Simulation summary

Compound	Space group	measured	Method	Result
calcium magnesium arsenide (CaMg$_{2}$As$_{2}$)	P-3m1	-	an optimally tuned hybrid (PBE-based, with a spin-orbit correction)	offset of the lowest direct gap above the band gap, calculated with the optimally tuned hybrid 0.53 eV
CuMn2F6	C2	-	r2SCAN	volume per atom 12.2 Å³/atom
NiAs-type MgPo	P6$_{3}$/mmc	-	HSEsol	enthalpy of formation -0.75 eV per atom
tetragonal Zr$_{2}$Cu	-	formation enthalpy -33 kJ/mol (by calorimetry)	PBE	enthalpy of formation -0.15 eV per atom